First-principles data

Crystal & Symmetry & Functional & Cell volume per atom [Å³ per atom] & experimental value \\
\hline
Zr3GeO8 & P-43m & DFT (r2SCAN) & 10.8 & Zr3GeO8 (I-42m): volume 10.91 Å³/atom (diffraction) \\
tetragonal NiZrSiAs & P4/nmm, No. 129 & DFT (r2SCAN) & 15.6 & - \\
monoclinic Pt$_2$O$_3$F$_2$ & C2/m, No. 12 & DFT (r2SCAN) & 12.4 & - \\
orthorhombic PdNa$_2$As$_2$ & Cmcm, No. 63 & DFT (r2SCAN) & 22.8 & - \\
olivine-type lithium magnesium phosphate & - & DFT (r2SCAN) & 10.0 & volume 10.05 Å³/atom (diffraction) \\
ZrTe2I2 & C2/m & r²SCAN+rVV10 & 35.1 & - \\
double perovskite MoZnBa$_2$O$_6$ & - & hybrid DFT (HSE06) & 13.3 & - \\
tetragonal InCsH$_4$ & I$\bar{4}$2m, No. 121 & r²SCAN+rVV10 & 23.7 & - \\
hexagonal SnCuZr & P6$_3$mc, No. 186 & DFT (r2SCAN) & 18.8 & - \\
Pr4O5Se & Pm & DFT (r2SCAN) & 18.4 & - \\
hexagonal Li$_{12}$NaKS$_7$ & P$\bar{6}$, No. 174 & r²SCAN+rVV10 & 15.6 & - \\
tetragonal Al$_2$GaNi$_2$Si & I$\bar{4}$2d, No. 122 & DFT (r2SCAN) & 14.2 & - \\